Crystal & Space group & Case & measured & Theory & Remark & Result \\
\hline
trigonal Hf1 N6 W5(10$\bar{1}$0) surface & P$\bar{3}$1m & 13.0 Å thick film & - & DFT (r2SCAN) & - & workfunction 4.18 eV \\
rhombohedral Cu1 Mg1 O3(0001) surface & R$\bar{3}$ & 13.7 Å thick film & - & DFT-PBE & - & surface energy per unit area 0.71 J m-2 \\
hexagonal Ge1 Hf1 O4 & P6$_{3}$mc & Ge$_{\mathrm{Hf}}$ (q = 0), calculated in a cell of 36 atoms & - & DFT (r2SCAN) & - & mean radial shift ⟨Δr⟩ of the defect's first neighbours (negative if inward) -0.185 Å; maximum host-atom displacement Δr$_{max}$ 0.202 Å \\
orthorhombic Ge1 Si1 W1(100) surface & Cmmm & 9.3 Å thick film & - & DFT (r2SCAN) & - & workfunction 4.44 eV \\
hexagonal In5 Ta6 & P6$_{3}$/mmc & V$_{\mathrm{In}}$ (q = 0) (next to 8 Ta), calculated in a cell of 44 atoms & - & DFT-PBE & - & mean radial shift ⟨Δr⟩ of the defect's first neighbours (negative if inward) -0.353 Å; maximum host-atom displacement Δr$_{max}$ 0.931 Å \\
zabuyelite (Li$_{2}$CO$_{3}$) & - & (001) facet, 8.7 Å thick film & - & DFT-PBE & - & mean nearest-neighbour distance 1.495 Å; extent of the slab's atomic coordinates along the surface normal 6.218 Å; shortest nearest-neighbor distance 1.288 Å \\
NaCl-type LiH(110) surface & - & 4.2 Å thick film & - & HSE03 & - & computed band gap E$_{g}$ 3.26 eV \\
rhombohedral Bi1 O3 Ru1 & R3c & - & - & MACE-MPA-0 (machine-learned potential) & - & elastic stiffness coefficient c$_{44}$ 48.16 GPa \\
tetragonal Cd2 S1 Se1 & P$\bar{4}$m2 & V$_{\mathrm{Cd}}$ (q = 0) (next to 4 Se), calculated in a cell of 24 atoms & - & DFT-PBEsol & - & mean radial shift ⟨Δr⟩ of the defect's first neighbours (negative if inward) -0.257 Å; maximum host-atom displacement Δr$_{max}$ 0.270 Å \\
rhombohedral Cd1 Cl2 & R$\bar{3}$m & - & volume 24.94 Å³/atom (diffraction) & r2SCAN+D4 & - & V/N 25.1 Å3/atom \\
cubic Cu3 Pt1 & Pm$\bar{3}$m & Pb$_{\mathrm{Pt}}$, x_Pb = 12.5% & - & DFT-PBE & - & near-Fermi-level density of states (DOS, window half-width ≈ 0.4 eV) 0.315 states/eV per atom \\
HfSiC2 & P3m1 & - & - & DFT (r2SCAN) & doubtful: it includes the strain energy of another functional's geometry & formation enthalpy -0.25 eV atom⁻¹ \\
trigonal In2 S1 Se1 & P$\bar{3}$m1 & - & - & PBE+D3 & - & m$_{e}$* 0.10 mₑ \\
trigonal Pt5 S2 Se8 & P$\bar{3}$m1 & Se$_{\mathrm{i}}$ (q = 0), relative to the pure elements, supercell of 45 atoms & - & r2SCAN+rVV10 & doubtful: it includes the strain energy of another functional's geometry & formation energy E$_{f}$ 2.67 eV \\
tetragonal Co3 Ni1 Si8 & I4/mmm & V$_{\mathrm{Co}}$ (q = 0) (site 1 of 2), calculated in a cell of 24 atoms & - & DFT (LDA) & - & near-Fermi-level density of states (DOS, window half-width ≈ 0.4 eV) 0.246 states/eV per atom \\
monoclinic Al1 Ga1 N4 Sc1 Y1 & Pm & V$_{\mathrm{N}}$ (q = 0) (next to 2 Ga, 1 Sc and 1 Y), calculated in a cell of 32 atoms & - & r2SCAN+D3(BJ)-ATM & - & computed largest E$_{g}$ near the Fermi energy 0.696 eV; computed E$_{LUMO}$ − E$_{HOMO}$ 0.314 eV \\